Simulation summary

| compound | symmetry | case | functional | volume [Å³/atom] | lab value |
|---|---|---|---|---|---|
| BaPb₂N₂ | P3̄m1 | - | DFT-PBEsol | 21.5 | - |
| MgPbSe2 | P-3m1 | - | vdW-DF-cx | 25.3 | - |
| Fr₂NbSeCl₅ | I4mm | - | r2SCAN+D3(BJ)-ATM | 32.4 | - |
| GeGa₂O₄ | Ama2 | - | DFT-PBEsol | 14.6 | - |
| wurtzite CdSe | P63mc | - | DFT-r2SCAN | 28.9 | volume = 28.05 Å³/atom (diffraction) |
| Ba₄MgCdBi₄ | Cm | - | DFT-r2SCAN | 40.5 | - |
| Zr2TiTe6 | P-3m1 | - | r2SCAN+rVV10+SOC | 29.6 | - |
| ordered Cd₀.₇₅Zn₀.₂₅O | P4̄3m | biaxial ε∥ = +0.5%, (110) plane | r2SCAN+D3(BJ)-ATM | 15.0 | - |
| Ti2Se | P4/nmm | - | DFT-r2SCAN | 18.7 | Ti2Se (Pnnm): volume = 16.46 Å³/atom (diffraction) |
| AgAsS | Pnma | - | PET-OMAD-S (machine-learned potential) | 22.8 | - |
| SrCdZn₂In | Imm2 | - | DFT-r2SCAN | 23.6 | - |
| TiGe₃C₄ | R3m | - | SCAN+rVV10 | 12.2 | - |
| Cu₃TaSe₂Te₂ | Cmm2 | - | DFT (LDA) | 22.6 | - |
| RuPt₂ | Immm | - | r2SCAN+rVV10 | 14.5 | - |
| TiV2C2 | R-3m | - | DFT-HSE06 | 10.3 | - |
| delafossite copper aluminum oxide | R3̄m | biaxial ε∥ = +3%, (101̄0) plane | r2SCAN+rVV10 | 10.3 | unstrained CuAlO2 (R-3m): volume = 10.04 Å³/atom (diffraction) |
| Pb₄HgS₂Se₃ | R3m | - | DFT-HSE06 | 35.6 | - |
| PtAg₃ | P4/mmm | - | HISS | 16.8 | - |
| BeHg₃S₄ | P4̄3m | - | DFT-HSE06 | 22.4 | - |
| Ca3SiO | Imma | - | DFT-PBEsol | 20.2 | Ca3SiO (Pnma): volume = 20.98 Å³/atom (diffraction) |
| K2Ag4BiAs | Pmm2 | - | r2SCAN+SOC | 27.9 | - |
| indium | Cmcm | - | DFT-r2SCAN | 26.6 | In (I4/mmm): volume = 26.02 Å³/atom (diffraction) |
| Mg₃Sc₂Ru | P4/mmm | - | AM05 | 20.6 | - |
| Mg₂PtAg | P4/mmm | - | DFT-r2SCAN | 16.8 | - |